crystal & space group & system & measured & theory & remark & result \\
\hline
the gas-phase dissociative electron attachment e⁻ + ZnHBr → ZnBr + H⁻ & - & - & - & CCSD(T)//ωB97X-D3(BJ) & not checked against measurements & thermodynamic threshold energy at 0 K 2.65 eV \\
anatase TiO2 with 2 Al for Ti and 1 O vacancy in 12 formula units & - & one quasi-random cell, stress-free, space group P1 & - & r²SCAN+rVV10 & not checked against measurements & average bond length at the Ti sites 1.923 Å; ECoN(Ti) 5.5; average bond length at the Al sites 1.868 Å; ECoN(Al) 5.5 \\
Co (0001), bare & - & reaction [C2H3O2]* + MoCl5 → Cl* + [C2H3O2]MoCl4* at a full inhibitor layer of acetic acid (bound by AcOH → C2H3O2* + ½ H2; 6.8 per nm²), less one molecule per cell,, 1.47 nm² cell & - & rev-vdW-DF2//r²SCAN+rVV10 & not checked against measurements & ΔE, separated reactants → adsorbed products -2.05 eV \\
gas-phase dissociative electron attachment e⁻ + ZrMe2 → ZrMe⁻ + CH3 & - & - & - & B2GP-PLYP-D3(BJ)//ωB97X-D3(BJ) & not checked against measurements; a ground state's spin is unsure; spin-contaminated & thermodynamic threshold energy at 0 K 2.37 eV \\
cleavage of hydrogen from surface-bound CHC, with C2 and H both staying adsorbed, on Mo5Si3(110) terminated by silicon & - & - & - & harmonic transition-state theory on r²SCAN+rVV10//rev-vdW-DF2 & the same calculation in rev-vdW-DF2 missed its lab check on barriers; the barrier may be far too high, as the path may not begin at the reactant's lowest pose & 200 °C forward rate constant, log10(k/s⁻¹) -5.2; 300 °C forward rate constant, log10(k/s⁻¹) -2.1; 400 °C forward rate constant, log10(k/s⁻¹) 0.1; base-10 logarithm of the per-site reverse rate constant in s⁻¹ at 300 °C and unit coverages 5.2 \\
an adlayer of CH3C on Al-terminated RuAl(100) & - & 1.07 nm² cell & - & rev-vdW-DF2 & not checked against measurements & E_f per adsorbate at 0.9 nm⁻² (average, referenced to CH4(g) and H2(g)) 2.73 eV; E_f per adsorbate at 2.8 nm⁻² (average, referenced to CH4(g) and H2(g)) 2.69 eV; E_f per adsorbate at 3.7 nm⁻² (average, referenced to CH4(g) and H2(g)) 2.68 eV; E_f per adsorbate at 4.7 nm⁻² (average, referenced to CH4(g) and H2(g)) 2.68 eV; E_f per adsorbate at 5.6 nm⁻² (average, referenced to CH4(g) and H2(g)) 2.68 eV; E_f per adsorbate at 6.5 nm⁻² (average, referenced to CH4(g) and H2(g)) 2.70 eV \\
Ga-Zn-O in the amorphous phase (Ga:Zn at. ratio 2:1) & - & Zn atom (neighbours O at 1.94, 2.02 and 2.02 Å; H at 1.80 Å; nearest metal Ga at 2.78 Å; 1.8 Å from the defect) at an O vacancy holding one H (charge 0; as H on metal; the missing O was bonded to 2 Ga and 1 Zn; nearest metals Ga at 1.7 Å, Ga at 2.1 Å, Zn at 2.2 Å, Ga at 3.1 Å and Ga at 3.3 Å) & - & HSE06 on r²SCAN geometries & a learned potential made the glass; it may ionize in a larger cell; this form is never the stable one in HSE06 & s-orbital spin population in the atom's PAW sphere 0.010 electrons; atomic p spin population (PAW sphere) 0.009 electrons; atomic d spin population ρ_d within the PAW radius 0.002 electrons \\
gaseous SiMe3(tBu) & - & name: (tert-butyl)trimethylsilane & - & ωB97M-V//ωB97X-D3(BJ) & - & C 2p character of the vertically ionized orbital 61 %; H 1s character of the vertically ionized orbital 19 %; Si 3p character of the vertically ionized orbital 16 %; r_rms (ionized orbital, vertical ionization) 2.0 Å \\
hydrogenated amorphous carbon (a-C:H) with 36% H (modelled as C96H54) & - & one NO molecule, at one cell's lowest site, centred 1.66 Å from the nearest atom of the undisturbed glass, closest contact O to H 1.96 Å & - & r²SCAN+rVV10 & not checked against measurements; the glass is a bond-switching model; the search can miss sites where the gas takes an electron or reacts & insertion energy (from the gas phase, negative when bound) -0.13 eV; ZPE correction to the solution energy 0.04 eV \\
complexation equilibrium [Pd(H2O)4]²⁺ + Cl⁻ ⇌ [PdCl(H2O)3]⁺ + H2O in water & - & - & - & ωB97M-V/SMD//B3LYP-D4 with 12 explicit outer waters & this method missed its lab check; the method's mean absolute error on like measurements is 1.8 log units; a structure keeps a stray imaginary mode & common logarithm of the equilibrium binding constant at 25 °C 5.0; ΔG°_rxn(25 °C) -28.4 kJ mol⁻¹ \\
the aqueous cleavage of the Si-Si bond of Si(OH)3-SiH3 (a cluster model of silicon) by water (helped by F⁻) & - & 3 further explicit waters, etchant at 1 mol/L, associative path & - & r²SCAN-D4/SMD//B3LYP-D4 & this method missed its lab check; the change with temperature is unreliable & base-10 logarithm of the per-bond Eyring rate in s⁻¹ at 80 °C and an etchant concentration of 1 mol L⁻¹ 1.1 \\
(2×1) Si(100) with F on every dimer atom, one each & - & etch step (*O)(*Si)(*SiF)SiF + F(g) → (*Si)(*SiF)SiF2 + *O• (F• breaking the Si-O back bond, from the Si side; O inserted in one of its back bonds), 1.18 nm² cell & - & r²SCAN+rVV10 & this method missed its lab check on barriers; no saddle was found; semilocal DFT tends to lower or remove radicals' barriers & E_TS − E_IS 0.00 eV \\
nickel monoaluminide (NiAl) & Pm-3m, No. 221 & free-standing 1.82 nm thick (110) film, 9 atomic layers, with 8.6 N atoms/nm² adsorbed in an ordered layer on the top face, 300 K, current along [1-10] & - & RPBE on rescaled r²SCAN geometries & not checked against measurements & ballistic conductance normalised to width 13.1 G₀/nm; ballistic conductance per unit area 0.547 ×10¹⁵ S/m²; area-normalized ballistic conductance relative to bulk 0.549; conductivity normalised by its bulk value at the same constant τ 0.353; ballistic conductance ratio G/G_clean (same crystallographic direction) 0.614 \\
clean Ru(0001) vs. SiOCH modelled as methylated a-SiO2 with 2.8 Si-CH3/nm² and 1.4 OH/nm² & - & initial uptake of tricarbonyl(trimethylenemethane)ruthenium after the inhibitor butylamine (100 Pa; a layer with a one-molecule gap in each cell wherever it stays), precursor at 10 Pa & - & transition-state theory on r²SCAN+rVV10 (no better than guessing on published processes) & this method missed its lab check on sticking probabilities; first steps on ideal surfaces, not a film's selectivity; one patch of a glass that a learned potential made; the limits are for a further step that takes 1 s or no time; the slab may have a lower form; this approach missed its lab check on selectivity; uptake on Ru(0001) may be too high; uptake on SiOCH may be too low & minimum log10 ratio of the uptake rate on Ru(0001) to that on SiOCH at 250 °C 9.7; minimum log10 ratio of the uptake rate on Ru(0001) to that on SiOCH at 350 °C 8.9; maximum log10 ratio of uptake rates, Ru(0001) over SiOCH, at 250 °C (upper bound) 11.1; maximum log10 ratio of uptake rates, Ru(0001) over SiOCH, at 350 °C (upper bound) 12.2 \\
native copper oxide modeled as Cu2O(100) with 5.6 bridging OH nm⁻² & - & reaction O-H* + butanal → O-(butanal·H)*, 1.43 nm² cell, gas at 10 Pa & - & transition-state theory on HSE06-D3(BJ)//r²SCAN+rVV10 & r2SCAN+rVV10 missed its lab check on sticking probabilities & activation energy of the reaction from the adsorbed state, from the local Arrhenius slope at 250 °C 1.41 eV; log10 of the rate constant from the adsorbed state in s⁻¹ at 250 °C -1.7; log10 k_r (reverse reaction, k_r in s⁻¹) at 250 °C -2.7; log10 of the site-normalized forward reaction rate in s⁻¹ at 250 °C, treating the reaction as irreversible -7.9 \\
oxygen interstitial close to the amorphous HfO2/amorphous InGaZn4O7 interface & - & 2.8 Å into the amorphous InGaZn4O7 from interface 1, bonded to 1 In + 1 O + 1 Zn at charge +1, bonded to 1 Ga + 3 Zn at charge -2 & - & hybrid DFT (HSE06) & one site in one model; a metastable level; the glass itself may hold the carrier; the defect moves or rebonds away from this site; its depth differs with its charge; this method missed its lab check & E(-1/-2) − E_V, with E_V of amorphous HfO2 1.39 eV; thermodynamic transition level (-1/-2), energy below the conduction band minimum of amorphous HfO2 4.17 eV \\
ordered Hf0.5Zr0.5O2 & Pc, No. 7 & nitrogen–magnesium complex (N_{O}–Mg_{Hf}), polar orthorhombic phase, Hf and Zr in alternate (001) planes, charge +3, on the O site with 2 Hf at 2.04 to 2.13 Å and 1 Zr at 2.17 Å, atom: Mg with 6 O at 1.90 to 2.24 Å and 1 N at 2.44 Å, part of the defect & - & DFT (r2SCAN) & - & Mg Bader charge q (ground state) 1.67 e \\
FeB-type titanium monoboride & - & - & a = 6.14, b = 3.06, c = 4.57 Å (polycrystal, Debye-Scherrer X-ray powder diffraction, on the paper's own axes) & RPBE & - & a-axis length 6.1538 Å; lattice parameter b 3.0715 Å; unit-cell parameter c 4.5982 Å \\
gaseous PbOF & - & name: fluorooxolead & - & r²SCAN-D4//ωB97X-D3(BJ) & not checked against measurements & vertical ionisation energy (VIE) 10.48 eV; vertical electron affinity 2.45 eV; EA_adiab 2.75 eV; vertical detachment energy of the anion 3.09 eV \\
quartz (silicon(IV) oxide) & P3221, No. 154 & fluorine–arsenic complex (F_{i}–As_{Si}), charge -1, spin 1/2, about C1 symmetry, nucleus: Si with 4 O at 1.59 to 1.63 Å, 3.04 Å from the atom with the most spin & - & hybrid DFT (HSE06) & this charge is never the stable one; the isotropic part lacks core polarization & Fermi-contact hyperfine coupling a for silicon-29 8.41 MHz; anisotropic HF interaction constant b for ²⁹Si (defined by A∥ = a + 2b) 0.59 MHz \\
amorphous InGaZnO_x (In/Ga/Zn molar ratio 2/2/1) & - & O atom (of a hydroxyl; neighbours Ga at 1.83 Å (which has 4 O), In at 2.16 Å (6 O); H at 1.004 Å; 1.0 Å from the defect) at interstitial H (charge +1; as a hydroxyl; nearest metals Ga at 2.3 Å, Ga at 2.5 Å, Ga at 2.6 Å, In at 2.7 Å and In at 3.5 Å), 1 eV broadening, energy scale calibrated to ZnO's measured peak & - & r²SCAN with half a core hole & such values missed their lab check; a learned potential made the glass; includes a lasting rearrangement of the glass & O K-edge absorption onset at a cross section of 0.25 Mb 533.64 eV; O K-edge XAS intensity-weighted average energy (IWAE, 528–548 eV) 540.27 eV; photon energy of the 1st of 4 absorption maxima at the oxygen K edge 535.9 eV; O K-edge absorption peak energy (2nd of 4 peaks) 538.5 eV; O K-edge XAS peak energy E_peak (3rd of 4) 541.1 eV; O K-edge XANES peak energy (peak 4 of 4) 544.7 eV \\
4H-SiC(0001), with one H on each top Si atom & - & etch step (*C)3SiH + HF(g) + HF(g) → (*C)3SiF + HF(g) + H2(g) (HF replacing H, with a second HF as the proton's relay), 0.98 nm² cell & - & HSE06-D3(BJ)//r²SCAN+rVV10 with a CCSD(T) cluster correction & r2SCAN+rVV10 missed its lab check on barriers; on the hexagonally stacked one of this polytype's two terraces & barrier height ΔE‡ above the adsorbed pre-reaction complex 1.91 eV; transition-state energy relative to the separated reactants 1.54 eV; reverse activation barrier with respect to the adsorbed final state 3.08 eV \\
aqueous cleavage of the Hf-N bond of Hf(NH2)3-NHHf(NH2)3 (a cluster model of a nitrogen-rich nitride of Hf) by HF2⁻ & - & 3 further explicit waters, etchant at 1 mol/L, a path on which the metal first binds the new group & - & ωB97M-V/SMD//B3LYP-D4 & this method missed its lab check; in ωB97M-V/SMD it lies below a neighboring minimum, so is no barrier from that side; includes the metal's uptake of water; the metal may hold too few waters; forms with a further bridge, which can be much lower, were left out & Gibbs energy of activation Δ‡G for TS1 measured from the isolated reactants (formation of the Hf-F bond, 25 °C) -319.8 kJ mol⁻¹ \\
Rh(111) slab with a single B-for-Rh substitution at 4.3 Å depth & - & B relaxes off the site & - & rev-vdW-DF2 & - & vertical position of B above the clean surface's outermost atoms -3.72 Å; off-site relaxation distance of boron 1.14 Å; shortest B–Rh distance 2.06 Å; Bader charge of the boron atom 0.31 e; largest shift in a host atom's position 0.07 Å \\
single gas-phase pair of neutral Pd and Os atoms & - & lowest electronic state found, relative to the separate atoms & - & scalar-relativistic Hartree-Fock & not checked against measurements & pair interaction energy at an interatomic distance of 0.4 Å 7854.8 eV; pair interaction energy at an interatomic distance of 0.45 Å 5431.0 eV; pair interaction energy at an interatomic distance of 0.5 Å 3850.9 eV; pair interaction energy at an interatomic distance of 0.6 Å 2088.9 eV; pair interaction energy at an interatomic distance of 0.7 Å 1197.9 eV; pair interaction energy at an interatomic distance of 0.8 Å 697.6 eV \\
cubic boron nitride & - & interstitial hydrogen atom (H_{i}), charge 0, spin 1/2, about C3v symmetry & - & PBEsol on HSE06 geometries & - & combined contribution of all boron atoms to the net spin magnetisation 0.57 electrons; combined contribution of all hydrogen atoms to the net spin magnetisation 0.13 electrons; combined contribution of all nitrogen atoms to the net spin magnetisation 0.29 electrons \\
adsorbate-free TiN(100) versus a-Si3N4 with coverages of 4.3 NH2 nm⁻² and 4.3 NH nm⁻² & - & initial uptake of (2,4-dimethylpentadienyl)(ethylcyclopentadienyl)ruthenium after the inhibitor acetic acid (100 Pa; a full layer wherever it stays), precursor at 10 Pa & - & transition-state theory on optB88-vdW//r²SCAN+rVV10 (no better than guessing on published processes) & r2SCAN+rVV10 missed its lab check on sticking probabilities; first steps on ideal surfaces, not a film's selectivity; one patch of a glass that a learned potential made; the slab has a lower form; this approach missed its lab check on selectivity; uptake on Si3N4 is rough; uptake on TiN(100) may be too low & decades of uptake selectivity, TiN(100) over Si3N4, at 150 °C -38.1; decades of uptake selectivity, TiN(100) over Si3N4, at 250 °C -30.9; decades of uptake selectivity, TiN(100) over Si3N4, at 350 °C -26.1 \\
reaction CHNH* → CH* + NH* on Si/Ti-terminated C54-TiSi2(131) (axes a < b < c) & - & - & - & rev-vdW-DF2 & - & d(C–N) at the transition state for the bond being cleaved 2.12 Å; ν‡ (magnitude of the imaginary frequency, fixed slab) 424 cm-1; net Bader charge on the adsorbate in the activated complex -2.21 e; E_ZPE(TS) − E_ZPE(IS) -0.13 eV \\
amorphous In-Zn oxide (In:Zn = 1:2) & - & In atom (bonded to 5 O; 3.99 Å from the defect) at an O vacancy holding two H (charge 0; as two H on metals; the missing O was bonded to 4 In; nearest metals In at 2.3 Å, In at 2.6 Å, In at 2.6 Å, In at 2.8 Å and Zn at 3.0 Å) & - & DFT (r2SCAN) & such values missed their lab check, which had only other elements; a learned potential made the glass & ¹¹⁵In NMR quadrupolar coupling parameter C_Q 227 MHz; η (EFG) 0.36 \\
gas-phase reaction La(iBu)Cl2 → LaCl2 + iBu & - & - & - & a collision-limit estimate on CCSD(T)//PBE0-D3(BJ) & not checked against measurements & log₁₀ of the upper-bound high-pressure-limit rate coefficient in s⁻¹ at 200 °C -11.3; log₁₀ of the upper-bound high-pressure-limit rate coefficient in s⁻¹ at 300 °C -5.9; log₁₀ of the upper-bound high-pressure-limit rate coefficient in s⁻¹ at 400 °C -2.1 \\
gas-phase ion-pair formation e⁻ + Ta(NMe2) → Ta⁺ + NMe2⁻ + e⁻ & - & - & - & r²SCAN-D4//ωB97X-D3(BJ) & not checked against measurements; an atom's spin-orbit lowering may be too small & thermodynamic threshold energy at 0 K 10.55 eV \\
low-density a-InGaZnO4 (5.24 g/cm³) with interstitial H & - & 168-atom sample no. 2 & - & r²SCAN + transition-state theory & a learned potential made the glass; the activation energy is too high, to judge by measurements & log10 of the defect diffusion coefficient in cm²/s for charge state +1 at 100 °C -15.6; log10 of the defect diffusion coefficient in cm²/s for charge state +1 at 200 °C -12.9; log10 of the defect diffusion coefficient in cm²/s for charge state +1 at 300 °C -11.1; log10 of the defect diffusion coefficient in cm²/s for charge state +1 at 400 °C -9.9 \\